At the r2SCAN level, Ca$_{3}$MnO$_{8}$Si$_{2}$ (C2/c, no. 15) shows a largest atomic spin magnetic moment of 4.560 μB. According to PBE, Zr2NiAs2 (P63/mmc) has a largest atomic spin magnetic moment of 0.000 μB. According to PBE, trirutile Cr$_{2}$O$_{6}$Te (-0.75% (001) biaxial strain) (remark: not the ground state) has a largest atomic spin magnetic moment of 2.754 μB, a ΔE vs. the undeformed cell of 1.535 meV/atom and an average in-plane stress (tensile positive) of -2.695 GPa. In the lab, unstrained Cr2O6Te (tetragonal, P42/mnm) shows an ordered moment of 2.5 μB (for Cr, neutron diffraction). At the PBEsol level, BiCrO$_{3}$ (R32, no. 155) (uniaxially strained by -1% along [0001]) shows a largest atomic spin magnetic moment of 2.376 μB, a ΔE vs. the undeformed cell of 0.302 meV/atom and a uniaxial tensile stress (negative in compression) of -0.610 GPa. In the lab, unstrained BiCrO3 (monoclinic distorted perovskite, C2/c) shows an ordered moment of 2.55 μB (powder, for Cr, neutron diffraction). According to SCAN, CrKO$_{2}$ (C2/m, no. 12) (+2% (100) biaxial strain) has a largest atomic spin magnetic moment of 2.812 μB. According to PBE+U, O$_{5}$SiV$_{2}$ (Cmc2$_{1}$, no. 36) has a largest atomic spin magnetic moment of 1.890 μB. At the r2SCAN level, CaFe$_{2}$Mg$_{2}$O$_{5}$ (Cm, no. 8) shows a largest atomic spin magnetic moment of 3.590 μB. At the PBE+U level, Co$_{2}$F$_{12}$Sr$_{2}$V (P-1, no. 2) shows a largest atomic spin magnetic moment of 2.780 μB. At the PBE+U level, CoF$_{6}$LiV (P321, no. 150) shows a largest atomic spin magnetic moment of 2.800 μB. At the PBEsol level, MnNi3O4 (P2/m) (+1% biaxial strain in the (001) plane) (remark: doubtful: differences from other cells or methods may come from unequal k-meshes, smearings or other settings) shows a largest atomic spin magnetic moment of 3.678 μB. At the vdW-DF2 level, NbS$_{8}$VW$_{2}$ (P3m1, no. 156) (+1.5% (0001) biaxial strain) shows a largest atomic spin magnetic moment of 0.868 μB. At the HSE06 level, S$_{4}$SnV (Imma, no. 74) shows a largest atomic spin magnetic moment of 1.106 μB.